First-principles data

1. Pt2GeSi in Pmn21: PET-OMAD-S (machine-learned potential) volume 15 Å³/atom
2. ordered NiSi0.25Ge0.75 in Pm, uniaxial strain ε = +1% along [100]: SevenNet-0 (machine-learned potential) volume 13 Å³/atom
3. Al2BCr3 in P4132: DFT (PBE) magnetic moment 0.1 μB/atom
4. Ca6Cr3O12Rh in R-3: PBE+U largest spin moment on one atom 2.930 μB
5. InBN2 in R3m, at 5 GPa: AM05 electron effective mass 0.18 m_e
6. ordered Ti0.5Zr0.5O2 in Cmmm: WC calculated smallest direct gap 2.223 eV [experiment: Ti0.5Zr0.5O2 (alloy, Pbcn): band gap = 3.65 eV (diffuse reflectance at room temperature)]
7. arsenic(III) sulfide in C2/m, in the unit cell of As2Se3: PBE+D3(BJ) bulk modulus 11 GPa [experiment: As2S3 (monoclinic alpha (orpiment), P21/c): bulk modulus = 13.3 GPa (300 K, high-pressure powder XRD)]
8. Cl6CsRbTi in F-43m, in the unit cell of CsRbZrCl6: hybrid DFT (HSE06) calculated smallest direct gap 3.635 eV
9. CoGe2Ni3Si2 in Pm: DFT (r2SCAN) density of states within about 0.2 eV of the Fermi level 0.261 states/eV per atom
10. ordered Hf0.25Zr0.75O2 in P-42m: DFT (PBE) formation energy -3.4 eV/atom
11. delta-GaSe in P63mc, +1.2% biaxial strain in the (0001) plane: HSE06@PBE calculated band gap 1.2 eV [experiment: GaSe (P63mc): band gap = 3.5 eV (film, 1 layer, 77 K, scanning tunnelling spectroscopy)]
12. thortveitite-type indium disilicate, pressure: 6 GPa: DFT (PBEsol) longest distance from Si to its first shell of neighbours 1.635 Å, change in volume -3.493 %
13. Au3Pd in I4/mmm, uniaxial strain ε = -1.5% along [001]: EAM (force field) volume 16 Å³/atom
14. alpha-pentatantalum trisilicide in I4/mcm, -1% equibiaxial strain in (110): DFT (PBE) strain normal to the (110) plane 0.702 %
15. ReS4Zr in P-6m2: LDA (VWN) calculated band gap 0.0 eV
16. Pb6SnTe7 in R-3: DFT (PBE) (remark: doubtful) electron effective mass 0.12 m_e